DFT results

Task: estimate the HSE06 result for a Se(O) center (site 2 of 5) in K2N2O5 (P1) (1 out of 20).
Answer: calculated widest gap in the density of states around E_F 3.082 eV and calculated energy gap between occupied and unoccupied states 3.082 eV

Q: What does rMS-RPBEl give for Pb2SnS2Te (P3m1)?
A: The calculated widest gap in the density of states around E_F is 0.330 eV and the calculated energy gap between occupied and unoccupied states is 0.330 eV.

Q: What does vdW-DF-C09 give for a Se(Bi) center (12-fold site) in Ba5Bi2O2 (P4/mmm) (1 out of 8)?
A: The calculated widest gap in the density of states around E_F is 0.528 eV and the calculated energy gap between occupied and unoccupied states is 0.000 eV.

Q: What does HISS give for a neutral V(Cl) center (site 1 of 2) in LaHCl2 (R3m) (28-atom host supercell)?
A: The calculated widest gap in the density of states around E_F is 4.088 eV, the calculated energy gap between occupied and unoccupied states is 1.456 eV, the total magnetization of the cell is 1 μ_B and the maximum site-projected spin moment is 0.051 μ_B.

Task: estimate the HSE06 result for a P(N) center (site 1 of 3) in Mg2TiSiN4 (Pmn21) (1 out of 16).
Answer: calculated widest gap in the density of states around E_F 2.634 eV and calculated energy gap between occupied and unoccupied states 2.634 eV

Task: estimate the HSE06 result for Se substituting for P (site 3 of 4) in Al8P5As3 (Cm) (1 in 10).
Answer: calculated widest gap in the density of states around E_F 2.259 eV and calculated energy gap between occupied and unoccupied states 0.000 eV

Task: estimate the HSE06 result for a S(Cl) center (4-fold site) in Rb2AgBiCl6 (I4/m) (1 out of 18) (remark: doubtful: the run may have ended in a false, metastable or unconverged electronic or spin state).
Answer: calculated widest gap in the density of states around E_F 2.554 eV

Task: estimate the r2SCAN result for B substituting for Al (site 1 of 3) in In3Ga2Al3As8 (Cm) (1 in 9).
Answer: calculated widest gap in the density of states around E_F 0.910 eV and calculated energy gap between occupied and unoccupied states 0.910 eV

Q: What does r2SCAN+D3(BJ)-ATM give for a neutral Cu(Lu) center in LuCuO2 (P63/mmc) (32-atom host supercell)?
A: The calculated widest gap in the density of states around E_F is 2.075 eV and the calculated energy gap between occupied and unoccupied states is 0.350 eV.

Q: What does GW (G₀W₀@r2SCAN) give for ordered Hg0.5Zn0.5Te (P1)?
A: The calculated widest gap in the density of states around E_F is 0.857 eV and the calculated energy gap between occupied and unoccupied states is 0.857 eV.

Task: estimate the DD-RSH-CAM result for a neutral O(i) center in murdochite-type Mg6MnO8 (30-atom host supercell).
Answer: calculated widest gap in the density of states around E_F 4.986 eV, calculated energy gap between occupied and unoccupied states 4.986 eV, total magnetization of the cell 6 μ_B and maximum site-projected spin moment 2.975 μ_B

Task: estimate the HSE06 result for Rb2Cu2TiS4 (P42/mcm).
Answer: calculated widest gap in the density of states around E_F 2.630 eV and calculated energy gap between occupied and unoccupied states 2.630 eV
In the lab, it shows a band gap of 2.19 eV (optical absorption).

Q: What does HSE06 give for benitoite-type BaSi4O9?
A: The calculated widest gap in the density of states around E_F is 6.187 eV and the calculated energy gap between occupied and unoccupied states is 6.187 eV.

Task: estimate the B1WC result for a neutral Sb(As) center (site 2 of 3) in ordered InP0.125As0.375Sb0.5 (R3m) (48-atom host supercell) (remark: doubtful: the k-mesh, or the interpolation on it, may be too coarse).
Answer: calculated widest gap in the density of states around E_F 0.355 eV and calculated energy gap between occupied and unoccupied states 0.355 eV

Task: estimate the PBE0 result for Si substituting for Sn in Cu2ZnSnSe4 (I-42m) (1 in 4).
Answer: calculated widest gap in the density of states around E_F 1.452 eV and calculated energy gap between occupied and unoccupied states 1.452 eV
Experiment gives undoped Cu2ZnSnSe4 (kesterite, I-4) a band gap of 1.05 eV (direct, at zone centre, diffuse reflectance and transmission).

Task: estimate the r2SCAN result for a neutral Ti vacancy in Rb2TiBrI5 (I4mm) (36-atom cell).
Answer: calculated widest gap in the density of states around E_F 1.093 eV and calculated energy gap between occupied and unoccupied states 1.093 eV